First-principles data

GaAgTe2 (space group P1, triclinic) | PET-MAD-S 1.6 (machine-learned potential) | formation energy from the elements -0.23 eV atom⁻¹; vs experimental value: GaAgTe2 (I-42d): formation enthalpy = -119.6 kJ/mol (298 K, EMF)
dhcp Pd (space group P63/mmc), -1.6% uniaxial strain along [11-20] | HSE12s (remark: without LO-TO splitting) | highest Γ-point phonon frequency 216 1/cm
TiPd2In (space group Fm-3m) | DFT-PBEsol | lowest zone-centre optic mode frequency (negative when imaginary) 86.70 1/cm
fcc Ir (space group Fm-3m, cubic) | DFT (LDA) | electronic DOS in a window of about ±0.2 eV centered on the Fermi energy 0.918 states/eV per atom | average Fermi velocity 7.885 10⁵ m/s | unscreened plasma energy averaged over polarisation directions 10.64 eV | direction-averaged ρλ 3.699 10⁻¹⁶ Ω m²; vs experimental value: Ir (Fm-3m): product of resistivity and mean free path = 3.8 10⁻¹⁶ Ω m² (film, 295 K, by Fuchs' model, Fuchs-Sondheimer fit of resistivity against thickness)